DFT results

Crystal, Symmetry, Case, Functional, Remark, net magnetic moment μ [μB per atom], measured
Li2MnAlF7, Imma, -, PBE+U, -, 0.00, -
Mn3CoSi4, No. 146, "ε_[0001] = -3%, uniaxial", vdW-DF-cx, -, 0.17, -
Cd3MnFeO5, No. 8, -, r2SCAN, -, 0.00, -
HfVPtSe6, No. 156, -, PBE, -, 0.14, -
Mn6Co16Ge7, No. 225, -, PBE, -, 1.21, -
BaBi2Ni2O7, R32, -, PBE+U, -, 0.00, -
L12 Fe3Ga, -, "ε_[001] = -2.4%, uniaxial", LDA, -, 1.61, -
Fe3NiN, No. 221, -, revTPSS, -, 1.61, saturation moment per atom = 1.43 μB (powder)
Ni2V3SbO8, No. 5, -, PBE+U, -, 0.00, -
NaMn2InTe4, I-42m, +4.5% uniaxial strain along [110], PBE, -, 0.00, -
VN, No. 225, lattice parameters set to NbN values, SCAN, -, 0.94, -
Cu2In2HfSnO8, Imm2, -, PBEsol, -, 0.02, -
RbFe2Se3, No. 63, lattice parameters set to CsFe2Se3 values, HSEsol, -, 1.50, -
LiCdNi2F7, Imma, -, r2SCAN, -, 0.00, -
VFeN2, P-4m2, -, PBE, -, 0.17, -
Ba2CaOsO6, Fm-3m, +1% biaxial strain in the (111) plane, PBE, not the ground state, 0.19, -